In the lab, MgSiO3 (enstatite, Pbca) shows a band gap of 8.8 eV (300 K, normal-incidence specular reflectance). At the GGA-PBEsol level, monoclinic MgSiO3 (magnesium metasilicate) in C2/m shows a calculated VBM–CBM gap of 4.5 eV. At the HSEsol level, cubic Mg4HfN4 in P-43m shows a calculated VBM–CBM gap of 3.4 eV. According to GGA-PBEsol, rhombohedral ordered Mg0.25Cd0.75S0.25Se0.75 in R3m ([1-100]–[11-20] shear strain: +5.4%) has a calculated VBM–CBM gap of 0.7 eV. According to HSE, rhombohedral ordered InTe0.5Se0.5 in R3m has a calculated VBM–CBM gap of 0.5 eV. According to rev-vdW-DF2, orthorhombic ordered Sn0.5Ge0.5O in Cmc21 has a calculated VBM–CBM gap of 1.5 eV. At the GGA-PBEsol level, cubic Sr2PbZrO6 in Fm-3m (under 5 GPa) shows a calculated VBM–CBM gap of 3.0 eV. Experimentally, unstrained InSe (rhombohedral, R3m) has a band gap of 1.32 eV (indirect). According to LDA, rhombohedral indium monoselenide (under uniaxial strain of -0.8% in the [11-20] direction) has a calculated VBM–CBM gap of 0.2 eV. According to HSE06@PBE, CsSr2AsI2 in P-6m2 has a calculated VBM–CBM gap of 1.3 eV. At the HSE06@PBE level, tetragonal TaNbO5 in I4mm shows a calculated VBM–CBM gap of 3.2 eV. According to HSE, trigonal ordered Ga0.5Al0.5As0.5Sb0.5 in P3m1 has a calculated VBM–CBM gap of 0.9 eV. At the LDA level, tetragonal ordered Zr0.5Hf0.5O2 in I41/a shows a calculated VBM–CBM gap of 4.1 eV. At the HSE06@PBE level, In2SeS in Pmn21 shows a calculated VBM–CBM gap of 1.8 eV. At the HSE level, monoclinic ordered Cd0.25Mg0.75O in Pm shows a calculated VBM–CBM gap of 3.3 eV. At the HSE level, InScAlN3 in P21 shows a calculated VBM–CBM gap of 3.6 eV. According to revPBE, a 2D slab of Bi2InSb3Se9 has a calculated VBM–CBM gap of 0.8 eV. According to GGA-PBEsol, trigonal Ti2NbN3 in P-3m1 (biaxial ε∥ = -1%, (0001) plane) has a calculated VBM–CBM gap of 0.0 eV. At the HSE level, NiZrF6 in Fm-3m shows a calculated VBM–CBM gap of 6.3 eV. In the lab, unstrained LaPb3 (Pm-3m) shows a band gap of 0 eV (a metal, no gap). At the r2SCAN+D3(BJ) level, cubic LaPb3 in Pm-3m (lattice fixed to that of LaSn3) shows a calculated VBM–CBM gap of 0.0 eV. At the GGA-PBE level, Sc5In3N8 in Pmm2 (+0.8% uniaxial strain along [010]) shows a calculated VBM–CBM gap of 1.0 eV. At the B3LYP level, trigonal HfSnSSe3 in P3m1 (under 3 GPa) shows a calculated VBM–CBM gap of 1.1 eV. According to GGA-PBE, rhombohedral ordered Ge1.5Si1.5N4 in R3 (under biaxial strain of -3.6% in the (0001) plane, other dimensions fixed) has a calculated VBM–CBM gap of 3.5 eV. Experimentally, SrSe (Fm-3m) has an optical gap of 3.73 eV (NaCl type, 300 K, absorption edge). At the PBE0@PBE level, NaCl-type strontium selenide shows a calculated VBM–CBM gap of 3.8 eV. According to GGA-PBE, rhombohedral ordered CdS0.75Se0.25 in R3m (biaxial ε∥ = +2%, (0001) plane) has a calculated VBM–CBM gap of 0.7 eV. At the GW (G0W0 from PBE) level, tetragonal SiS2 in I-42d shows a calculated VBM–CBM gap of 4.1 eV.